crystal; space group; system; functional; remark; result; experimental value
ordered Hf₀.₅Zr₀.₅SeTe; Pm, No. 6; -; PBE+D3(BJ); -; average volume per atom 26.5 Å^3/atom; -
InS; -; sheet; PBE+D3(BJ); -; valence band maximum below the vacuum level 6.42 eV; -
cubic AlLaO3; Pm-3m; -; mBJ; doubtful; average electron effective mass 8.36 mₑ; -
ZrNbC₂; P4/mmm, No. 123; -; PET-OMat-S (machine-learned potential); -; average volume per atom 12.2 Å^3/atom; -
TaVN₂; Imm2, No. 44; -; revPBE; -; density of states within about 0.4 eV of the Fermi energy 0.139 states/eV per atom; -
Fe₄CoNiPt₂; Pmmm, No. 47; superlattice period 2 + 2; GGA-PBEsol; doubtful; formation energy per atom -0.09 eV/atom; -
W2HfTiO8; Pmma; 2 + 2 superlattice; GGA-PBE; -; formation energy per atom -2.42 eV/atom; -
In₃As₂Sb; P3m1, No. 156; -; GGA-PBEsol; -; "cell parameter a 4.409 angstrom; cell length c 10.81 angstrom; density ρ 5.618 g/cm3; ⟨d_NN⟩ 2.664 angstrom; Sb–neighbour distance averaged over the 4 closest atoms 2.776 angstrom"; -
HfMgZn4; F-43m; 1 + 1 superlattice; GGA-PBE; -; "density ρ 7.743 g/cm3; ⟨d_NN⟩ 2.735 angstrom; cell parameter a 7.358 angstrom; Mg–neighbour distance averaged over the 16 closest atoms 3.086 angstrom; Hf–neighbour distance averaged over the 16 closest atoms 3.082 angstrom"; -
ordered In₀.₅Ga₀.₅Sb; P3m1, No. 156; -; GGA-PBEsol; -; average volume per atom 31.6 Å^3/atom; -
B₂S₂Te; -; sheet, bilayer, parallel stacking, S above subsurface S; PBE+D3(BJ); -; "density of states within about 0.2 eV of the Fermi energy 0.298 states/eV per atom; interlayer binding energy E_b of the two sheets 0.417 J m⁻²"; -
PtSSe; -; sheet, 180°-twisted bilayer, S-on-Pt stacking; HSE; doubtful; conduction band minimum below the vacuum level 3.98 eV; -
Cs₂LiBi; Cmcm, No. 63; -; GGA-PBE; -; average electron effective mass 0.14 mₑ; -
ordered InTe₀.₅Se₀.₅; -; sheet, 180°-twisted bilayer, Se-on-In stacking; HSE; -; computed band gap 1.54 eV; -
Y3Ge2F; P-4m2; -; GGA-PBE; -; average volume per atom 24.1 Å^3/atom; -
ordered Hf₀.₅Zr₀.₅Br₁.₅Cl₁.₅; P31m, No. 157; superlattice period 1 + 1; PBE+D3(BJ); -; computed band gap 0.00 eV; -
ordered GaSe₀.₅S₀.₅; -; sheet, 180°-twisted bilayer, Se-on-S stacking; PBE+D3(BJ); doubtful; conduction band minimum below the vacuum level 4.29 eV; -
WMoSe2S2; P-6m2; 2 + 2 superlattice; GFN1-xTB (tight binding); -; average electron effective mass 0.59 mₑ; -
SrMgF4; P4/mmm; -; SevenNet-l3i5 (machine-learned potential); -; average volume per atom 13.5 Å^3/atom; SrMgF4 (P21): volume = 13.20 Å³/atom (150 K, diffraction)
ordered W₀.₅Mo₀.₅Se₂; P-6m2, No. 187; -; r2SCAN+rVV10; -; average volume per atom 20.7 Å^3/atom; -
Mg₃Sb₂P₄; P-43m, No. 215; -; PET-OMAD-S (machine-learned potential); -; "v_L (polycrystal) 4.414 km/s; transverse wave speed c_T in a polycrystalline solid 1.504 km/s; Debye temperature from elastic constants 174.1 K"; -
SnSiCS; -; sheet, two layers, turned 180°, Sn over S; GGA-PBEsol; doubtful: the gap is so narrow that the bands may be crossed or inverted; computed band gap 0.11 eV; -
InGaTe2; -; sheet, two layers, turned 180°, Te over a hollow; PBEsol+D3; doubtful; conduction band minimum below the vacuum level 4.17 eV; -
BiSbTe₃; -; sheet, two monolayers stacked with a 180° twist, tellurium above deeper-lying tellurium; HSE; doubtful; valence band maximum below the vacuum level 4.95 eV; -